formula  symmetry  system  observed  theory  remark  result
Mg₃B₂S₆  Pnnm, No. 58  -  -  mBJ  -  computed band gap 3.0 eV
tin zinc selenide SnZnSe₂  R3m, No. 160  neutral vacancy on the Sn sublattice, 28-atom cell  -  LDA  -  computed largest energy gap near the Fermi level 0.658 eV; computed HOMO-LUMO gap 0.000 eV
ordered SnS₁.₅Te₀.₅  Ima2, No. 46  Sb incorporated on the Sn sublattice (next to 4 S and 2 Te), 1 in 8  -  HSE06  doubtful: the step to a band edge, which was taken from another method's bands, may not hold here  computed HOMO-LUMO gap 0.000 eV
tin oxide SnO₂  P3₁21, No. 152  (0001) surface, 6.3 Å film  -  PBE  -  surface energy per unit area 1.0 J m⁻²
magnesium zinc oxide MgZn₂O₃  P3m1, No. 156  neutral vacancy on the Zn sublattice (site 4 of 4), 36-atom cell, from the pure elements  -  r2SCAN  -  energy of formation 6.1 eV
cobalt silicide CoSi₂  -  thin (110)-oriented layer, about 8 Å thick, with Fe for the outermost Si  -  PBEsol  -  electronic DOS in a window of about ±0.2 eV centered on the Fermi energy 0.915 states/eV per atom; spin polarization P close to the Fermi level -18.04 %; largest single-site spin moment (m_max) 2.651 μ_B
PbSnSSe (112̄0) surface  R3m, No. 160  6.3 Å film  -  PBEsol  -  ⟨dNN⟩ 2.641 Å; film thickness t from the outermost nuclear positions 4.122 Å; shortest nearest-neighbor distance 2.423 Å
gallium selenide GaSe  P6̄m2, No. 187  -  formation enthalpy = -159 kJ/mol (298 K)  LDA  doubtful: it includes the strain energy of another functional's geometry  ΔEf -0.5 eV/atom
tantalum tungsten nitride TaWN₂  P3m1, No. 156  (112̄0) surface, 7.6 Å film  -  PBEsol  -  electron work function 3.9 eV
Na-Ag-In compound Na₃AgIn₂  Fd3̄m, No. 227  neutral vacancy on the Ag sublattice, 24-atom cell  -  LDA  -  electronic DOS in a window of about ±0.4 eV centered on the Fermi energy 0.344 states/eV per atom
ordered TlIn₀.₅Ga₀.₅Se₂  I4̄2m, No. 121  -  -  mBJ  -  computed band gap 1.3 eV
GeSi5N8  R-3m  neutral Si vacancy (6-fold site), 28-atom cell, from the pure elements  -  PBEsol  -  energy of formation 9.4 eV
Sc3InAlN5  R3m  Co substituting for Al, 1 in 4  -  SevenNet-l3i5+D3(BJ) (machine-learned potential)  -  substitutional energy 3.8 eV
Sb2Se2Te  R-3m  sheet, 1 layer  -  r2SCAN+D4  -  VBM depth below vacuum 5.6 eV
SnGeSi4  Imm2  -  -  PW91  doubtful: it includes the strain energy of another functional's geometry  ΔEf 0.1 eV/atom
Ni  Fm-3m  (001) surface, 6.9 Å film  Ni (Fm-3m): mean surface energy = 2.28 J/m²  WC  doubtful: it includes the strain energy of another functional's geometry  surface energy per unit area 2.6 J m⁻²
ordered Ga₀.₅Al₀.₅As₀.₅Sb₀.₅ (112̄0) surface  R3m, No. 160  8.3 Å film  -  PBE+D3(BJ)  doubtful: it includes the strain energy of another functional's geometry  surface energy per unit area 0.7 J m⁻²
vanadium hafnium tantalum carbide V₂HfTa₂C₅  Immm, No. 71  (010) surface, 6.6 Å film  -  PBEsol  -  electron work function 3.6 eV
CuPt-ordered Ga₀.₅Al₀.₅As (112̄0) surface  -  8.1 Å film  -  PBE  -  VBM depth below vacuum 5.2 eV
bcc Cr (110) surface  -  6.0 Å film  Cr (Im-3m): mean surface energy = 2.3 J/m² (solid-vapor, at the melting point)  MACE-MPA-0 (machine-learned potential)  -  surface energy per unit area 3.1 J m⁻²
LiAg₃H₄F₈  R3̄m, No. 166  -  -  vdW-DF2  -  alloy formation enthalpy from the R3̄m parent compounds AgHF₂ and LiHF₂ 16.28 meV/atom
ruthenium oxide RuO₂  P4₂/mnm, No. 136  -  formation enthalpy = -305 kJ/mol (tetragonal, 298 K)  vdW-DF-C09  -  ΔEf -1.3 eV/atom
ordered Sn₀.₂₅Si₀.₂₅Ge₀.₅  I4̄2d, No. 122  -  -  RPBE  doubtful: it includes the strain energy of another functional's geometry  ΔEf 0.1 eV/atom
tetragonal SrTiO₃ (100) surface  I4/mcm, No. 140  5.6 Å film  -  CHGNet 0.3.0 (machine-learned potential)  -  surface energy per unit area 0.7 J m⁻²
spinel MgRh₂O₄  -  -  -  PBEsol  -  computed largest energy gap near the Fermi level 0.959 eV; computed HOMO-LUMO gap 0.959 eV
W-Pb compound WPb₂  P6₂22, No. 180  (0001) surface, 7.6 Å film  -  LDA  -  electronic DOS in a window of about ±0.2 eV centered on the Fermi energy 1.327 states/eV per atom
niobium tungsten telluride NbWTe₄  -  two-dimensional structure  -  PBE  doubtful  electronic DOS in a window of about ±0.4 eV centered on the Fermi energy 0.559 states/eV per atom
Ag-Cu-Al compound AgCuAl₂  R3m, No. 160  (112̄0) surface, 4.3 Å film  -  PBE  -  electron work function 4.2 eV
lead iodide PbI₂  -  two-dimensional structure  -  LDA  -  lattice constant a 4.455 Å; ⟨dNN⟩ 3.178 Å; vertical height h between the lowest and highest atoms 3.732 Å; average nearest-neighbor distance around I (CN = 3) 3.178 Å
PbO  P4/nmm  -  smallest direct gap = 2.84 eV (300 K, optical absorption)  RPBE  -  computed smallest direct gap 2.176 eV
Ge3Si  P3m1  (11-20) surface, 6.0 Å film, hydrogen-capped  -  revPBE  doubtful: it includes the strain energy of another functional's geometry  surface energy referenced to the bulk and molecular H₂ 0.178 J m⁻²
ordered Zn₀.₅Cd₀.₅Sc₂O₄  R3m, No. 160  -  -  PBEsol  doubtful  hole effective mass (harmonic mean over directions) 2.071 mₑ